crystal	symmetry	functional	result	measured
ordered Sn₀.₅Ge₀.₅O₂	I4₁md, #109	hybrid DFT (HSE06)	calculated least direct gap 3.06 eV; calculated band gap with spin-orbit coupling 3.06 eV	-
NiPS₃ (nickel thiophosphate)	C2/m, #12	hybrid DFT (HSE06)	calculated least direct gap 3.00 eV	band gap = 1.6 eV
AuInSe2	R-3m	hybrid DFT (HSE06)	calculated least direct gap 1.05 eV; calculated band gap with spin-orbit coupling 0.76 eV; density 7.04 g/cm³; energy above competing phases 52 meV/atom	-
Li₂Si₄O₉ (lithium tetrasilicate)	P1̄, #2	hybrid DFT (HSE06)	calculated least direct gap 7.11 eV	-
Cd1 Cu2 S2 Sn1 Te2	Fmm2, #42	hybrid DFT (HSE06)	calculated least direct gap 0.56 eV; calculated band gap with spin-orbit coupling 0.49 eV	-
Ba₃(BO₃)₂ (barium orthoborate)	R3̄c, #167	hybrid DFT (HSE06)	calculated least direct gap 6.07 eV; calculated band gap with spin-orbit coupling 6.02 eV	-
AgBO₂ (silver metaborate)	Cc, #9	r²SCANh	calculated least direct gap 2.52 eV; calculated band gap with spin-orbit coupling 2.44 eV; density 4.30 g/cm³; energy above competing phases 65 meV/atom	-
Bi3 Mo2 S3 Sc3 Se10	P312, #149	HSE06+D3	calculated least direct gap 1.72 eV; calculated band gap with spin-orbit coupling 0.93 eV; density 6.30 g/cm³; energy above competing phases 99 meV/atom	-